Simulation summary

orthorhombic RbO$_4$Cl in Cmcm, #63
functional: GGA-PBEsol
enthalpy of formation: -0.77 eV per atom
observed: RbO4Cl (Pnma): formation enthalpy = -437.2 kJ/mol, or -0.7552 eV/atom (298.15 K, evaluated thermochemical table)

cubic AgCs$_2$SbI$_6$ in Fm-3m, #225
functional: LAK
enthalpy of formation: -1.12 eV per atom

hexagonal platinum silicide PtSi in P6$_3$mc, #186
functional: GGA-PBEsol
remark: doubtful: it includes the strain energy of another functional's geometry
enthalpy of formation: -0.27 eV per atom
observed: PtSi (Pnma): formation enthalpy = -120 kJ/mol (298.15 K)

monoclinic ordered Sn$_{0.75}$Ge$_{0.25}$O$_2$ in P2, #3
functional: GGA-PBEsol
enthalpy of formation: -1.67 eV per atom

monoclinic VTi$_3$Si$_3$Ge in Pm, #6
functional: GGA-PBE
enthalpy of formation: -0.61 eV per atom

monoclinic hafnium tin titanium oxide HfSnTi$_2$O$_8$ in P2, #3
functional: MACE-MPA-0 (machine-learned potential)
enthalpy of formation: -2.95 eV per atom

monoclinic scandium indium aluminum nitride Sc$_3$In$_3$AlN$_7$ in Cm, #8
functional: GGA-PBEsol
enthalpy of formation: -0.96 eV per atom

tetragonal vanadium oxide V$_2$O$_5$ in I4/mmm, #139
functional: RPBE
remark: doubtful: it includes the strain energy of another functional's geometry
enthalpy of formation: -1.89 eV per atom
observed: V2O5 (Pmmn): formation enthalpy = -1552 kJ/mol (298 K)